First-principles data

[PBE+D3(BJ)] In2NAs in P-4m2: lowest optical phonon at the zone centre (negative if imaginary) = 69.16 cm⁻¹
[PBE+D3(BJ)] GaAlAsSb in P3m1, +1.6% biaxial strain in the (0001) plane: lowest optical phonon at the zone centre (negative if imaginary) = 47.37 cm⁻¹
[DFT (PBE)] cubic rubidium cadmium fluoride (RbCdF₃) in Pm3̄m, keeping the CsCdF₃ lattice: lowest optical phonon at the zone centre (negative if imaginary) = 46.27 cm⁻¹, mean electronic relative permittivity = 2.374
[PBE+D3(BJ)] hexagonal InGaSSe in P6̄m2, ε = -3% along [0001], all other strain components zero: lowest optical phonon at the zone centre (negative if imaginary) = 27.06 cm⁻¹
[DFT (PBEsol)] gamma-CuBr, ε = +2% along [111], all other strain components zero: lowest optical phonon at the zone centre (negative if imaginary) = 137.2 cm⁻¹
[MACE-MPA-0 (machine-learned potential)] tetragonal PtO (remark: doubtful: it relaxed to a cell whose proportions differ from the given one's by over 8%): lowest optical phonon at the zone centre (negative if imaginary) = 111.3 cm⁻¹
[MACE-MPA-0 (machine-learned potential)] monoclinic Ag₃Cu₃AlSn intermetallic in Pm: lowest optical phonon at the zone centre (negative if imaginary) = 68.68 cm⁻¹
[r2SCAN meta-GGA] half-Heusler NbRuSb in F-43m: lowest optical phonon at the zone centre (negative if imaginary) = 187.3 cm⁻¹
[Stillinger-Weber (force field)] trigonal Zn₃S₂Se in P3m1, P = 6 GPa: lowest optical phonon at the zone centre (negative if imaginary) = 81.59 cm⁻¹
[DFT (PBEsol)] hexagonal ruthenium boride (Ru₂B₃) in P6₃/mmc, (0001)-plane biaxial strain: +1%, cell clamped out of plane: lowest optical phonon at the zone centre (negative if imaginary) = 121.0 cm⁻¹
[rev-vdW-DF2] trigonal WMoSeTe₃ in P3m1, (0001)-plane biaxial strain: -2.25%: lowest optical phonon at the zone centre (negative if imaginary) = 25.43 cm⁻¹
[DFT-LDA] tetragonal barium tin oxide (BaSnO₂) in P4mm: lowest optical phonon at the zone centre (negative if imaginary) = 126.5 cm⁻¹
[DFT (PBEsol)] rhombohedral aluminum gallium nitride (AlGaN₂) in R3̄m: lowest optical phonon at the zone centre (negative if imaginary) = 197.2 cm⁻¹, mean electronic relative permittivity = 6.377, long-wavelength refractive index (mean over directions) = 2.525, birefringence (extraordinary less ordinary index) = 0.010; vs observed: Al0.5Ga0.5N (alloy, P63mc): electronic permittivity = 4.4 (film, in the basal plane, infrared ellipsometry)
[PET-OMat-S (machine-learned potential)] orthorhombic SnSiO₄ in Cmmm, under +4.5% shear between [100] and [010]: lowest optical phonon at the zone centre (negative if imaginary) = 199.5 cm⁻¹
[PET-OMat-S (machine-learned potential)] L12 Pt₃Ag in Pm3̄m, (110)-plane biaxial strain: +1.5%: lowest optical phonon at the zone centre (negative if imaginary) = 103.3 cm⁻¹
[DFT (PBE)] AgCo2 in P-3m1: lowest optical phonon at the zone centre (negative if imaginary) = 66.10 cm⁻¹
[DFT (PBEsol)] ZrSiC2 in P3m1: lowest optical phonon at the zone centre (negative if imaginary) = 165.5 cm⁻¹
[PET-OMat-S (machine-learned potential)] tetragonal NiCuAl₂ intermetallic in P4/mmm: lowest optical phonon at the zone centre (negative if imaginary) = 145.2 cm⁻¹
[DFT (PBEsol)] wurtzite GaP in P6₃mc, +1.6% uniaxial deformation along [112̄0]: lowest optical phonon at the zone centre (negative if imaginary) = 72.96 cm⁻¹
[MACE-MPA-0 (machine-learned potential)] orthorhombic hafnium zirconium silicide (HfZr₃Si₄) in Pmma: lowest optical phonon at the zone centre (negative if imaginary) = -30.63 cm⁻¹
[r2SCAN+D3(BJ)] moschelite (HgI) in I4/mmm: lowest optical phonon at the zone centre (negative if imaginary) = 30.88 cm⁻¹
[DFT (PBEsol)] HfPtSi in F-43m, on the lattice of TiPtSi: lowest optical phonon at the zone centre (negative if imaginary) = 221.0 cm⁻¹, mean electronic relative permittivity = 14.54, long-wavelength refractive index (mean over directions) = 3.813, birefringence (extraordinary less ordinary index) = 0.000
[PET-MAD-S 1.6 (machine-learned potential)] C, 2D sheet, -3% uniaxial strain along the shortest lattice vector: lowest optical phonon at the zone centre (negative if imaginary) = 796.0 cm⁻¹
[DFT (PBE)] In2CS in P3m1: lowest optical phonon at the zone centre (negative if imaginary) = 66.25 cm⁻¹
[Stillinger-Weber (force field)] zinc-blende ZnS in F4̄3m, +2% uniaxial deformation along [111]: lowest optical phonon at the zone centre (negative if imaginary) = 468.6 cm⁻¹
[SevenNet-0 (machine-learned potential)] rhombohedral K₂Li₂Ta₃NbO₁₂ in R3: lowest optical phonon at the zone centre (negative if imaginary) = 27.31 cm⁻¹
[DFT (PBE)] tetragonal calcium palladium arsenide (CaPd₂As₂) in I4/mmm, (001)-plane biaxial strain: +2%: lowest optical phonon at the zone centre (negative if imaginary) = -27.18 cm⁻¹
[PET-OMAD-S (machine-learned potential)] monoclinic Na₄Sb₃Br₃ in Cm: lowest optical phonon at the zone centre (negative if imaginary) = -50.81 cm⁻¹
[r2SCAN meta-GGA] orthorhombic indium gallium arsenide (In₂GaAs₃) in Imm2, keeping the In₂GaSb₃ lattice: lowest optical phonon at the zone centre (negative if imaginary) = 60.20 cm⁻¹
[AM05] indium selenide (InSe), 2D sheet, -0.5% in-plane biaxial strain: lowest optical phonon at the zone centre (negative if imaginary) = 36.24 cm⁻¹
[PET-MAD-S 1.6 (machine-learned potential)] monoclinic indium yttrium aluminum nitride (In₂YAlN₄) in Cm: lowest optical phonon at the zone centre (negative if imaginary) = 96.73 cm⁻¹
[PET-MAD-S 1.6 (machine-learned potential)] orthorhombic Cd₃Cu₅ intermetallic in Pmm2: lowest optical phonon at the zone centre (negative if imaginary) = 52.14 cm⁻¹